ordered Hf₂In₀.₅Ga₀.₅ (P4/mcc), neutral indium self-interstitial (Inᵢ), 24-atom cell / r2SCAN+SOC / D(E) averaged from about 0.4 eV below to about 0.4 eV above E_F 0.717 states/eV per atom
Ga₂PtMg₆ (P31m), indium substitutional on magnesium (In_{Mg}) (13-fold site), 1 in 36 / DFT-HSE06 / substitution energy E_sub 0.16 eV
IrRuYSi₂ (I4̄m2), neutral ruthenium vacancy (V_{Ru}), 25-atom cell / DFT-PBEsol / D(E) averaged from about 0.4 eV below to about 0.4 eV above E_F 0.411 states/eV per atom
In₃Pt₂Sr(110) (Cmcm), 6.7 Å film / SG4 / theoretical electronic band gap 0.00 eV
ordered GeS₀.₅Se₀.₅ (P2₁/c) / DFT-HSE06 / theoretical electronic band gap 1.42 eV; vs experiment: GeS0.5Se0.5 (alloy, Pnma): band gap 1.38 eV (polarised absorption and photoreflectance)
AuAsO4 (I-4), (100) surface, 12.1 Å film / r2SCAN+D3(BJ) / surface formation energy 0.60 J m⁻²
Mo₂ZrSiC₄(112̄0) (P3m1), 5.1 Å film / DFT-HSE06 / D(E) averaged from about 0.2 eV below to about 0.2 eV above E_F 0.195 states/eV per atom
CaSr₂BaSb₂O(100) (I4mm), 12.3 Å film / DFT-PBEsol / surface formation energy 0.72 J m⁻²
B19 VPt (Pmma) / SevenNet-0 (machine-learned potential) / cell volume per atom 14.3 Å^3/atom; vs experiment: VPt (P4/mmm): volume 14.08 Å³/atom (diffraction)
SnTi₃ (Pm3̄m), zinc substitutional on tin (Zn_{Sn}), 1 in 8 / DFT (LDA) (remark: doubtful: it includes the strain energy of another functional's geometry) / substitution energy E_sub 0.66 eV
CuF₃, bromine substitutional on fluorine (Br_{F}) in a sheet, 1 in 24 / DFT-r2SCAN (remark: doubtful: two programs disagree under PBEsol) / total spin moment m_s of the cell 16 Bohr magnetons / maximum local spin moment 1.202 Bohr magnetons
Be₂MgS₃(010) (Cc), 5.5 Å film / HLE17 / CBM depth below vacuum 3.26 eV
Zr₂Hf₄CN₅ (C2/m) / HSEsol / D(E) averaged from about 0.4 eV below to about 0.4 eV above E_F 0.245 states/eV per atom
AlFe₃ (Fm3̄m), magnesium substitutional on aluminum (Mg_{Al}), 1 in 8 / v2-sregTM / D(E) averaged from about 0.4 eV below to about 0.4 eV above E_F 0.913 states/eV per atom / degree of spin polarisation around E_F -40.62 % / total spin moment m_s of the cell 49.06 Bohr magnetons / maximum local spin moment 2.333 Bohr magnetons
Sn2PtS2Se4 (P3m1), neutral Se vacancy (site 3 of 4), 63-atom cell, from the pure elements / rVV10 / defect formation enthalpy ΔH_f 1.97 eV
SnNi₂Nb(110) (Fm3̄m), 8.7 Å film / DFT-r2SCAN / WF 4.55 eV